Simulation summary

Task: estimate the HSE06 hybrid DFT result for monoclinic Cu2HgSnSe3Te (space group Cm, #8) ((010) plane strained biaxially by -1.5%) (remark: doubtful).
Answer: theoretical E_g^dir 0.330 eV

Q: What does r2SCAN meta-GGA give for scheelite-type BaWO4 (space group I41/a, #88) (C2/c before relaxation)?
A: The theoretical E_g^dir is 5.166 eV.

Task: estimate the DD-PBE0 result for beta-KrF2 (1.5 GPa).
Answer: theoretical E_g^dir 7.162 eV

Q: What does B1WC give for monoclinic In2GaAlAs4 (space group Cm, #8)?
A: The theoretical E_g^dir is 0.883 eV.

Task: estimate the MS-PBEl result for monoclinic BiOI (space group C2/m, #12).
Answer: theoretical E_g^dir 1.629 eV
When BiOI (P4/nmm) is measured, the smallest direct gap is 1.94 eV (298 K, optical absorption).

Task: estimate the WC result for tetragonal Rb2KTeH (space group P4/mmm, #123) (+3% uniaxial deformation along [100]).
Answer: theoretical E_g^dir 2.510 eV

Task: estimate the DD-r2SCANH result for triclinic ordered InSe2.5S0.5 (space group P1, #1) (+2% uniaxial deformation along [001]).
Answer: theoretical E_g^dir 1.669 eV

Q: What does HSE06 hybrid DFT give for β-Cu2HgI4?
A: The theoretical E_g^dir is 1.950 eV.
As measured, Cu2HgI4 (I-42m) has a band gap of 1.96 eV (film, optical measurement).

Q: What does HSE12 give for Rb4Li2BiSb (space group Amm2) (-3% uniaxial strain along [001])?
A: The theoretical E_g^dir is 1.405 eV, the strain energy per atom is 1.890 meV atom⁻¹ and the uniaxial stress (tension positive) is -0.492 GPa.

Task: estimate the HSE06 hybrid DFT result for ThTlInF6 (space group P-6).
Answer: theoretical E_g^dir 3.445 eV

Task: estimate the HSE06 hybrid DFT result for monoclinic In2Ga2PSb3 (space group Cm, #8) (3 GPa).
Answer: theoretical E_g^dir 0.945 eV

Task: estimate the HSE06 hybrid DFT result for tetragonal AgCu2VSe4 (space group P-42m, #111).
Answer: theoretical E_g^dir 1.965 eV

Q: What does B1WC give for rhombohedral MgB2GeO6 (space group R-3, #148)?
A: The theoretical E_g^dir is 6.412 eV.

Task: estimate the N12-SX result for trigonal Sn2TiS3Se3 (space group P3m1, #156) (1 GPa).
Answer: theoretical E_g^dir 1.081 eV

Task: estimate the r2SCAN+rVV10 result for rhombohedral BSiPN4 (space group R3, #146).
Answer: theoretical E_g^dir 5.240 eV

Q: What does r2SCAN meta-GGA give for monoclinic Ba2Nb2O7 (space group C2/m, #12) (16 GPa)?
A: The theoretical E_g^dir is 3.147 eV.

Q: What does PBEsol+D3(BJ) give for orthorhombic CsH2I (space group Pmmn, #59)?
A: The theoretical E_g^dir is 4.181 eV.

Q: What does r2SCAN meta-GGA give for monoclinic ordered Si0.5Sn0.25Ge0.25 (space group Cc, #9) (+2% uniaxial deformation along [001])?
A: The theoretical E_g^dir is 0.796 eV.

Task: estimate the DD-r2SCANH result for monoclinic Zn3BiI3 (space group Pm, #6) (fixed Zn3SbI3 cell).
Answer: theoretical E_g^dir 1.527 eV

Q: What does HSE06 hybrid DFT give for orthorhombic TiGeO4 (space group Pmc21, #26)?
A: The theoretical E_g^dir is 4.742 eV.

Q: What does HSE06 hybrid DFT give for monoclinic CuAl2Se3Cl (space group Cm, #8)?
A: The theoretical E_g^dir is 2.554 eV.

Q: What does SOGGA11-X give for Ba2AgP (space group R3m)?
A: The theoretical E_g^dir is 2.893 eV.

Q: What does HSE06 hybrid DFT give for monoclinic ordered CdS0.8Se0.2 (space group Cm, #8)?
A: The theoretical E_g^dir is 1.883 eV.

Task: estimate the r2SCAN meta-GGA result for ZnSiO3 ilmenite (-0.75% uniaxial deformation along [1-100]).
Answer: theoretical E_g^dir 4.932 eV